{"formula": "cubic IrGe2 (iridium germanide)", "sg": "Fm-3m", "xc": "MS-PBEl", "electronic DOS in a window of about ±0.2 eV centered on the Fermi energy [states/eV per atom]": 0.405, "average v_F [10⁵ m/s]": 7.324}
{"formula": "orthorhombic intermetallic TaTiW", "sg": "Imma", "case": "in the unit cell of ZrTiW", "xc": "vdW-DF3-opt2", "electronic DOS in a window of about ±0.2 eV centered on the Fermi energy [states/eV per atom]": 0.996}
{"formula": "orthorhombic intermetallic Ti6Cu2RuZn3", "sg": "Cmmm", "xc": "PBEsol", "aggregate compressional wave velocity V_P [km/s]": 5.461, "transverse wave speed c_T in a polycrystalline solid [km/s]": 2.528, "θ_D from the mean sound velocity [K]": 347.8}
{"formula": "tetragonal intermetallic Ru4NiAu", "sg": "P4/mmm", "xc": "GAM", "remark": "doubtful", "total magnetic moment per atom [μB/atom]": 0.2}
{"formula": "antiperovskite Mg3NBi", "xc": "LDA", "effective mass of electrons [m_0]": 0.21}
{"formula": "cubic Ba2AlNbO6 (barium aluminum niobium oxide)", "sg": "Fm-3m", "case": "uniaxial [111] strain of -1.2%", "xc": "r2SCAN", "energy relative to the unstrained structure [meV per atom]": 1.892, "σ_uniaxial (tensile > 0) [GPa]": -4.004}
{"formula": "TaMo2N3", "sg": "Amm2", "xc": "r2SCAN", "ΔE_f [eV/atom]": -0.7}
{"formula": "Rb2PbSb2", "sg": "Ibam", "xc": "PBEsol", "remark": "doubtful: the gap is so narrow that the bands may be inverted", "reciprocal of the direction-averaged inverse hole effective mass [m_0]": 0.783}
{"formula": "orthorhombic Ca3MgO4 (calcium magnesium oxide)", "sg": "Cmmm", "xc": "r2SCAN", "calculated band gap [eV]": 4.5}
{"formula": "monoclinic Sn2PtS4Se2", "sg": "C2/m", "case": "-0.5% equibiaxial strain in (100)", "xc": "rVV10", "calculated band gap [eV]": 0.2}
{"formula": "YSc2InN4", "sg": "P-42m", "xc": "PBEsol", "average high-frequency dielectric constant": 6.841, "mean long-wavelength refractive index": 2.616, "n_e − n_o": 0.020}
{"formula": "Ba2PtAu", "sg": "Amm2", "case": "at 3 GPa", "xc": "r2SCAN", "lattice parameter a [Å]": 4.678, "lattice parameter c [Å]": 11.66, "calculated density [g cm⁻³]": 9.366, "average nearest-neighbour interatomic distance [Å]": 3.114, "minimum first-shell coordination distance d_min of Pt [Å]": 2.962, "ΔV/V_0 [%]": -6.288}
{"formula": "tetragonal Fr5CuO2Te", "sg": "P4/mmm", "case": "-3% equibiaxial strain in (110)", "xc": "PBEsol", "lowest Γ-point phonon frequency excluding acoustic modes (imaginary reported as negative) [cm-1]": 23.73}
{"formula": "tetragonal intermetallic HfTiMnNi", "sg": "P4mm", "xc": "PBEsol", "K_0 [GPa]": 178}
{"formula": "tetragonal intermetallic Y3Fe2Hg", "sg": "P4/mmm", "xc": "HISS", "remark": "not the ground state", "total magnetic moment per atom [μB/atom]": 1.0}
{"formula": "cubic Zn3Te2Cl2", "sg": "I213", "xc": "PET-MAD-S 1.6 (machine-learned potential)", "remark": "without LO-TO splitting", "maximum zone-center phonon frequency (no LO-TO splitting) [cm-1]": 246}
{"formula": "monoclinic intermetallic NiBi2", "sg": "C2/m", "xc": "HSE06", "V/N [A^3/atom]": 24}
{"formula": "trigonal RbLiZnF6 (rubidium lithium zinc fluoride)", "sg": "P312", "xc": "LDA", "remark": "doubtful: it includes the strain energy of another functional's geometry", "ΔE_f [eV/atom]": -2.1}
{"formula": "In3GaBi4", "sg": "P-43m", "xc": "LDA", "V/N [A^3/atom]": 36}
{"formula": "orthorhombic intermetallic Cd3Y6Al2In", "sg": "Immm", "xc": "HSE12s", "electronic DOS in a window of about ±0.4 eV centered on the Fermi energy [states/eV per atom]": 0.528}
{"formula": "tetragonal SrTa2O6 (strontium tantalum oxide)", "sg": "P4/mmm", "xc": "PBEsol", "remark": "without LO-TO splitting", "maximum zone-center phonon frequency (no LO-TO splitting) [cm-1]": 895}
{"formula": "orthorhombic RbNa2H3 (rubidium sodium hydride)", "sg": "Immm", "case": "uniaxial [001] strain of +1.5%", "xc": "r²SCAN0", "V/N [A^3/atom]": 18}
{"formula": "tetragonal intermetallic Pt3Pd", "sg": "I4/mmm", "xc": "LDA (VWN)", "calculated band gap [eV]": 0.0}
{"formula": "scheelite-type YVO4", "case": "uniaxial [001] strain of +2%", "xc": "PBEsol", "remark": "without LO-TO splitting", "maximum zone-center phonon frequency (no LO-TO splitting) [cm-1]": 831, "expt.": "unstrained YVO4 (I41/a): highest zone-centre phonon = 828 cm⁻¹ (Raman scattering)"}